Q: What does HSE06@PBE give for tetragonal BiOBr (space group P4/nmm)?
A: The computed lowest direct band-gap energy E_dir is 3.263 eV.
In the lab, BiOBr (P4/nmm) shows a smallest direct gap of 3.0 eV (293 K, optical absorption).

Q: What does DFT (r2SCAN) give for Zn2SSe (space group P3m1) (+0.8% biaxial strain in the (0001) plane)?
A: The computed lowest direct band-gap energy E_dir is 2.057 eV.

Q: What does DFT (r2SCAN) give for Sc2InAlO6 (space group R3) (external pressure of 4 GPa)?
A: The computed lowest direct band-gap energy E_dir is 4.751 eV.

Task: estimate the DFT (LDA) result for Sr2HfZrO6 (space group P4/mmm).
Answer: computed lowest direct band-gap energy E_dir 3.620 eV

Q: What does revPBE+D3(BJ) give for MgO2 (space group R-3m)?
A: The computed lowest direct band-gap energy E_dir is 2.450 eV.
As measured, MgO2 (Pa-3) has an optical gap of 4.41 eV (nanostructure, UV-Vis absorption).

Q: What does DFT (r2SCAN) give for HfZr2TiO8 (space group Cmmm)?
A: The computed lowest direct band-gap energy E_dir is 2.940 eV.

Task: estimate the DFT (PBE) result for InAlO3 (space group R32).
Answer: computed lowest direct band-gap energy E_dir 2.805 eV

Task: estimate the DFT (PBEsol) result for KCu2VSe4 (space group Ama2) (-3% biaxial strain parallel to (100), zero out-of-plane strain).
Answer: computed lowest direct band-gap energy E_dir 0.860 eV

Q: What does DFT (PBEsol) give for Hf2Zr2SnS10 (space group P-3m1) ((0001)-plane biaxial strain: +1.5%)?
A: The computed lowest direct band-gap energy E_dir is 1.297 eV.

Task: estimate the HSE06@PBE result for Ta2O5 (space group Cmmm).
Answer: computed lowest direct band-gap energy E_dir 4.518 eV
As measured, Ta2O5 (Amm2) has a band gap of 4.0 eV (powder, diffuse reflectance).

Q: What does GW (G0W0@PBE) give for Al3InAs4 (space group P-43m)?
A: The computed lowest direct band-gap energy E_dir is 1.976 eV.

Q: What does HSEsol give for InAlN2 (space group P3m1) ((0001)-plane biaxial strain: +1%)?
A: The computed lowest direct band-gap energy E_dir is 1.919 eV.
As measured, Al0.5In0.5N (alloy, wurtzite, P63mc) has an optical gap of 2.56 eV (film, sputtered on sapphire, degenerate n-type 10^20-10^21 cm-3, Burstein-Moss shifted).

Task: estimate the PBEsol+U result for TaSbO5 (space group Pmmm) (remark: doubtful: the gap is so narrow that the bands may be crossed or inverted).
Answer: computed lowest direct band-gap energy E_dir 0.766 eV

Task: estimate the DFT (r2SCAN) result for a two-dimensional crystal of SnSb2Te4 (+1.6% in-plane biaxial strain).
Answer: computed lowest direct band-gap energy E_dir 0.906 eV

Task: estimate the PBE+D3(BJ) result for Sb2Te3 (space group Pnma).
Answer: computed lowest direct band-gap energy E_dir 0.416 eV

Q: What does GW (G0W0@PBE) give for AgHF2 (space group R-3m) (at 4 GPa)?
A: The computed lowest direct band-gap energy E_dir is 3.933 eV.

Task: estimate the HSE06@PBE result for Al3GaSb4 (space group P-43m) ((001)-plane biaxial strain: +1%).
Answer: computed lowest direct band-gap energy E_dir 1.185 eV

Q: What does DFT (PBEsol) give for LaLuO3 (space group R-3c) (external pressure of 8 GPa)?
A: The computed lowest direct band-gap energy E_dir is 3.782 eV.
When LaLuO3 (Pnma) is measured, the optical gap is 5.6 eV (at an unstated temperature, on a single crystal).

Task: estimate the HSE06@PBE result for a sheet of Hf2ZrS2Se4 (+2% biaxial strain in its plane).
Answer: computed lowest direct band-gap energy E_dir 1.889 eV

Task: estimate the DFT (PBE) result for Rb3ScI6 (space group Fm-3m) (on the lattice of K3ScI6).
Answer: computed lowest direct band-gap energy E_dir 2.429 eV

Q: What does HSE06@PBE give for MgZnSi2O6 (space group R3) (external pressure of 6 GPa)?
A: The computed lowest direct band-gap energy E_dir is 7.139 eV.

Task: estimate the hybrid DFT (HSE06) result for AlB5N6 (space group P-62m).
Answer: computed lowest direct band-gap energy E_dir 4.738 eV

Task: estimate the PBE0@PBE result for B3N2Sb (space group P31m).
Answer: computed lowest direct band-gap energy E_dir 3.127 eV

Task: estimate the PBE0@PBE result for Cs2RbYF6 (space group Fm-3m).
Answer: computed lowest direct band-gap energy E_dir 9.554 eV

Q: What does RPBE give for Ba2YNbO6 (space group Fm-3m) (-1.5% biaxial strain in the (110) plane)?
A: The computed lowest direct band-gap energy E_dir is 3.054 eV.
In the lab, unstrained Ba2YNbO6 (Fm-3m) shows a band gap of 3.8 eV (powder, diffuse reflectance).

Task: estimate the rev-vdW-DF2 result for BaCaTi2O6 (space group P4/mmm) (+2.25% [110]/[001] shear strain).
Answer: computed lowest direct band-gap energy E_dir 2.059 eV

Q: What does DFT (PBE) give for tetragonal PbTiO3 (space group P4mm) (+2.4% strain applied along the [100] axis)?
A: The computed lowest direct band-gap energy E_dir is 2.844 eV.

Q: What does B3LYP give for SC16 AlAs?
A: The computed lowest direct band-gap energy E_dir is 1.502 eV.
Experimentally, AlAs (zincblende, F-43m) has a smallest direct gap of 3.1 eV (low temperature).

Task: estimate the B3LYP result for InAl2N3 (space group Cm).
Answer: computed lowest direct band-gap energy E_dir 3.238 eV

Q: What does hybrid DFT (HSE06) give for As2S3 (space group C2/m) (using the As2Se3 cell parameters)?
A: The computed lowest direct band-gap energy E_dir is 1.355 eV.
Measurements on unstrained As2S3 (phase not stated) find a smallest direct gap of 2.9 eV (single crystal, 10 K, strong direct-transition edge, optical absorption).

Task: estimate the DFT (PBEsol) result for cubic perovskite CaZrO3.
Answer: computed lowest direct band-gap energy E_dir 3.573 eV

Task: estimate the HSE06@PBE result for Be3Zn3S4Se2 (space group Cm) (uniaxial strain ∥ [001]: +1%, transverse dimensions constant).
Answer: computed lowest direct band-gap energy E_dir 3.875 eV